Task: estimate the r²SCAN result for orthorhombic Sr2PdO3 (Immm, No. 71) ((100)-plane biaxial strain: +0.75%).
Answer: strain-induced change in total energy 1.435 meV/atom and mean in-plane stress σ∥ (positive = tensile) 2.223 GPa

Task: estimate the r²SCAN result for orthorhombic Al3PAs2 (Imm2, No. 44) (-0.5% strain applied along the [010] axis) (remark: doubtful).
Answer: electron effective mass 0.32 m_e

Q: What does PBE+U give for rhombohedral Mn2NiMoO6 (R3, No. 146)?
A: The formation energy per atom is -1.86 eV per atom.

Q: What does r2SCAN+rVV10 give for Y2SnSiO7 (Cm) (on the lattice of Y2GeSiO7)?
A: The mh* (harmonic average over directions) is 3.912 m_e.

As measured, GaTe0.5Se0.5 (alloy, monoclinic, C2/m) has a band gap of 1.8 eV (nanostructure, photoluminescence).
Task: estimate the PBE0@PBE result for hexagonal ordered GaTe0.5Se0.5 (P63mc, No. 186) ((0001)-plane biaxial strain: -3%).
Answer: calculated direct band gap 2.300 eV

Task: estimate the GGA-PBE result for monoclinic InGaTe3 (Cm, No. 8) (remark: doubtful: the gap is so narrow that the bands may be inverted).
Answer: electron effective mass 0.45 m_e

Q: What does r²SCAN give for Ba3MnGaO6 (R-3c)?
A: The total magnetic moment per atom is 0.36 μ_B/atom.

Q: What does GGA-PBEsol give for spinel zinc indate (Fd-3m, No. 227) (-1% strain applied along the [110] axis) (remark: doubtful)?
A: The mh* (harmonic average over directions) is 1.566 m_e.